GaSe, isolated sheet by DFT (LDA) -> ΔE_f -0.5 eV/atom
C15 NbCr2 (space group Fd-3m) by SevenNet-l3i5 (machine-learned potential) -> ΔE_f -0.1 eV/atom [lab value: formation enthalpy -8.701 kJ/mol (drop solution calorimetry)]
VWO4 (space group Pmn21), 2 + 2 superlattice by DFT-PBEsol (remark: doubtful) -> ΔE_f -2.1 eV/atom
Hf2Sn2S7Te (space group Cm) by r2SCAN+D3(BJ) -> ΔE_f -1.1 eV/atom
DyH3 (space group P63/mmc, hexagonal) by MACE-MPA-0 (machine-learned potential) -> ΔE_f -0.7 eV/atom
HfPdRuCu (space group P4/mmm, tetragonal), m/n superlattice, m = 1, n = 1 by DFT-HSE06 (remark: doubtful: it includes the strain energy of another functional's geometry) -> ΔE_f -0.6 eV/atom
TaAsP (space group Cm, monoclinic) by PET-OMAD-S (machine-learned potential) -> ΔE_f -0.6 eV/atom
Hf2Zr2C (space group P4/mmm, tetragonal), m/n superlattice, m = 3, n = 3 by DFT-r2SCAN -> ΔE_f -0.3 eV/atom
Cu3Au-type VIr3 by MACE-MPA-0 (machine-learned potential) -> ΔE_f -0.5 eV/atom
tetragonal scheelite BiVO4 by TM -> ΔE_f -2.0 eV/atom
La2VWN4 (space group P4/mmm), 1 + 1 superlattice by DFT-PBEsol -> ΔE_f -1.2 eV/atom
ordered InSe0.5S0.5 (space group P4/mmm, tetragonal), m/n superlattice, m = 3, n = 3 by SG4 -> ΔE_f -0.4 eV/atom
Hf2ZnN (space group R-3m, rhombohedral) by PET-OMAD-S (machine-learned potential) -> ΔE_f -1.1 eV/atom
Zr8Cu2AsP (space group P422, tetragonal), m/n superlattice, m = 1, n = 1 by PET-OMat-S (machine-learned potential) -> ΔE_f -0.5 eV/atom
Ni2GaSnAl (space group P2/c, monoclinic), m/n superlattice, m = 2, n = 2 by vdW-DF2 (remark: doubtful: it includes the strain energy of another functional's geometry) -> ΔE_f -0.1 eV/atom
Ba2SbSnP (space group P21/m, monoclinic) by optPBE-vdW -> ΔE_f -0.9 eV/atom
inverse Heusler Fe2NiGa by MS-PBEl -> ΔE_f -0.3 eV/atom
LaAg2AlPb (space group P4/mmm, tetragonal), m/n superlattice, m = 2, n = 2 by PET-OMat-S (machine-learned potential) -> ΔE_f -0.3 eV/atom
Sr3Ca3Sn2O (space group P3m1), 1 + 1 superlattice by DFT-r2SCAN -> ΔE_f -1.1 eV/atom
Ca2Pd4SnGeSi2 (space group P4mm, tetragonal), m/n superlattice, m = 2, n = 2 by DFT-HSE06 -> ΔE_f -0.8 eV/atom
KAgBr2 (space group P4/mmm, tetragonal), m/n superlattice, m = 1, n = 1 by DFT-PBEsol -> ΔE_f -1.0 eV/atom
Ti4GeBCP (space group P3m1, trigonal), m/n superlattice, m = 1, n = 1 by PET-OMat-S (machine-learned potential) -> ΔE_f -0.8 eV/atom
Lu2BiO2 (space group I4/mmm, tetragonal) by mBEEF (remark: doubtful: it includes the strain energy of another functional's geometry) -> ΔE_f -2.8 eV/atom
CrRu2Zn2 (space group I4/mmm, tetragonal) by DFT-HSE06 (remark: doubtful: it includes the strain energy of another functional's geometry) -> ΔE_f 0.2 eV/atom
Rb2AgAuC4 (space group P-4m2, tetragonal), m/n superlattice, m = 2, n = 2 by DFT-r2SCAN -> ΔE_f 0.2 eV/atom
Sc2C (space group Fd-3m, cubic) by DFT-PBEsol -> ΔE_f -0.5 eV/atom
YS2 (space group Immm, orthorhombic) by MACE-MPA-0 (machine-learned potential) -> ΔE_f -1.7 eV/atom
TiZrTa2Ge2 (space group I4mm) by PET-MAD-S 1.6 (machine-learned potential) -> ΔE_f -0.6 eV/atom
VB (space group Pnma, orthorhombic) by RPA@r2SCAN -> ΔE_f -0.8 eV/atom [lab value: VB (Cmcm): formation enthalpy -33.1 kcal/mol (298 K)]
Sr2Zn2In4SnPb (space group P4mm, tetragonal), m/n superlattice, m = 2, n = 2 by GAM (remark: doubtful: it includes the strain energy of another functional's geometry) -> ΔE_f 0.1 eV/atom
MoO3 (space group P63, hexagonal) by DFT-PBEsol -> ΔE_f -1.9 eV/atom [lab value: MoO3 (Pnma): formation enthalpy -756.1 kJ/mol (298 K)]
CdPbAs2 (space group I-42d, tetragonal) by SG4 -> ΔE_f 0.1 eV/atom